LiMnO4 (Cmcm) by DFT-PBEsol -> mean atomic volume 12 Å³/atom; vs expt.: volume = 12.27 Å³/atom (diffraction)
tetragonal perovskite potassium manganese trifluoride (I4/mcm), -3% uniaxial strain parallel to [001] by PET-OMat-S+D3(BJ) (machine-learned potential) (remark: not the ground state) -> mean atomic volume 15 Å³/atom; vs expt.: unstrained KMnF3 (Pm-3m): volume = 14.68 Å³/atom (240 K, diffraction)
α-PbO (P4/nmm), -1% uniaxial strain along [110] by r²SCAN+rVV10 -> mean atomic volume 20 Å³/atom; vs expt.: unstrained PbO (P4/nmm): volume = 19.83 Å³/atom (295 K, diffraction)
AlF2Br (C2/m) by r²SCAN+D3(BJ) -> mean atomic volume 21 Å³/atom
Pb3SnSSe3 (Cm) by DFT-r2SCAN -> mean atomic volume 28 Å³/atom
2H-copper(I) aluminate (P63/mmc), +2.4% uniaxial strain parallel to [11-20] by PET-OMat-S (machine-learned potential) -> mean atomic volume 10 Å³/atom; vs expt.: unstrained CuAlO2 (P63/mmc): volume = 9.99 Å³/atom (diffraction)
Sr4Au3Sb (I4/mmm) by PET-MAD-S 1.6 (machine-learned potential) -> mean atomic volume 29 Å³/atom
Y3CoZn2Al3 (P-62m) by SevenNet-l3i5 (machine-learned potential) -> mean atomic volume 20 Å³/atom
C6H14Cl4CoP2 (P21/c) by r²SCAN+rVV10 -> mean atomic volume 11 Å³/atom
NbSe2 (Pa-3) by r²SCAN+D3(BJ) -> mean atomic volume 21 Å³/atom; vs expt.: NbSe2 (P-6m2): volume = 22.24 Å³/atom (diffraction)
Mg2Ge2Sb3P (C2) by DFT-PBEsol -> mean atomic volume 28 Å³/atom
LaLi3Al2 (P6/mmm), +1% uniaxial strain along [11-20] by DFT-HSE06 -> mean atomic volume 21 Å³/atom
Mo3Rh (Pm-3n) by DFT-r2SCAN -> mean atomic volume 15 Å³/atom
Tl2FeFCl3 (Immm) by DFT-r2SCAN (remark: not the ground state) -> mean atomic volume 24 Å³/atom
Y5NiSe4 (I4/m) by DFT-PBEsol -> mean atomic volume 23 Å³/atom
BaAl2SnO6 (P4/mmm), pressure: 8 GPa by rigid-ion Morse (force field) -> mean atomic volume 10 Å³/atom
Cr2TiW2N5 (P3m1), P3m1 order with 5% unlike pairs by PET-OMat-S (machine-learned potential) -> mean atomic volume 10 Å³/atom
Nb3As2 (P4/m) by BEEF-vdW -> mean atomic volume 17 Å³/atom
Cs2PbTe2 (Ibam) by PET-OMAD-S+D3(BJ) (machine-learned potential) -> mean atomic volume 46 Å³/atom
SeO2 (selenium(IV) oxide) (Pmc21), ε_biax = +0.75% in the (100) plane by HSE06+D3 -> mean atomic volume 15 Å³/atom; vs expt.: unstrained SeO2 (P42/mbc): volume = 14.58 Å³/atom (139 K, diffraction)
SbGaS3 (R3m) by PET-OMAD-S+D3(BJ) (machine-learned potential) -> mean atomic volume 20 Å³/atom
UPd2Ge2 (I4/mmm) by DFT-HSE06 -> mean atomic volume 19 Å³/atom
TiPt3Li2 (Cmmm) by DFT (LDA) -> mean atomic volume 13 Å³/atom
Sn2GeSe3 (C2/c) by DFT-PBEsol -> mean atomic volume 25 Å³/atom
Mg8Pt4Pd2LiZn (P2/m) by DFT-r2SCAN -> mean atomic volume 16 Å³/atom
ordered CoGa0.8Al0.2 (P4/mmm), -0.75% uniaxial strain parallel to [110] by DFT-r2SCAN -> mean atomic volume 11 Å³/atom
cubic titanium(IV) sulfide (Fd-3m) by PET-OMAD-S+D3(BJ) (machine-learned potential) -> mean atomic volume 17 Å³/atom; vs expt.: TiS2 (C2/m): volume = 39.12 Å³/atom (diffraction)
ordered Cd0.75Zn0.25S (R-3m), pressure: 4 GPa by PBEsol+D3 -> mean atomic volume 18 Å³/atom
C11b molybdenum digermanide by vdW-DF-cx -> mean atomic volume 15 Å³/atom; vs expt.: MoGe2 (Pnma): volume = 15.65 Å³/atom (diffraction)
Ge2S3H2 (R-3) by r²SCAN+D3(BJ) -> mean atomic volume 20 Å³/atom
Cu3CS4 (I-42m) by r²SCAN+D3(BJ) -> mean atomic volume 15 Å³/atom
AgCu4CoSn2 (Pmm2), ε_biax = -2% in the (010) plane by optPBE-vdW -> mean atomic volume 15 Å³/atom